Computed values

Y6PdBi2 (P-62m) | r2SCAN+D3(BJ)-ATM | calculated bandgap energy 0.00 eV
CrAl4 (100) (I4/m), 9.7-Å-thick slab | DFT-HSE06 | calculated bandgap energy 0.00 eV
SnPtO4 (Cmmm) | DFT-PBEsol | calculated bandgap energy 0.00 eV
PtPd4InGe (P4/mmm) | DFT-PBEsol | calculated bandgap energy 0.00 eV
InGaZnO4 (Cm) | TM | calculated bandgap energy 1.18 eV; vs measured: InGaZnO4 (R-3m): band gap = 3.27 eV (powder, optical gap)
CaCu2Al (R3m), (11-20) surface, 10.4 Å film | HSE12s | calculated bandgap energy 0.00 eV
NbRh (100) (Pmma), 6.8-Å-thick slab | DFT-HSE06 | calculated bandgap energy 0.00 eV; vs measured: bulk NbRh (phase not stated): band gap = 0 eV (a metal, no gap)
A15 molybdenum (001), 8.1-Å-thick slab | DFT-HSE06 | calculated bandgap energy 0.00 eV; vs measured: bulk Mo (phase not stated): band gap = 0 eV (a metal, no gap)
beta-silyl rubidium (010), 13.4-Å-thick slab | DFT-HSE06 | calculated bandgap energy 3.12 eV
Au4Al (Cmmm) | r2SCAN+SOC | calculated bandgap energy 0.00 eV; vs measured: Au4Al (cubic): band gap = 0 eV (metallic, no gap)
Zr6PdSe2, (10-10) thin film, approximately 13 Å thick, indexed in the ordered unit cell, with Sn on the outermost Zr sites | DFT-HSE06 | calculated bandgap energy 0.00 eV
Cs3K2AuAs2, (11-20) thin film, ca. 9 Å thick, in the ordered crystal's own setting | DFT-r2SCAN | calculated bandgap energy 0.37 eV
LaIrZn (P-6m2), (11-20) surface, 8.6 Å film | DFT-PBEsol | calculated bandgap energy 0.00 eV
TaNbPd (P4/nmm), (100) surface, 8.2 Å film | DFT-HSE06 | calculated bandgap energy 0.00 eV
Li6VSbO8 (P2) | DFT-HSE06 | calculated bandgap energy 3.92 eV
MgCd2SSe2 (Cmc21), (010) surface, 7.3 Å film | HISS | calculated bandgap energy 3.17 eV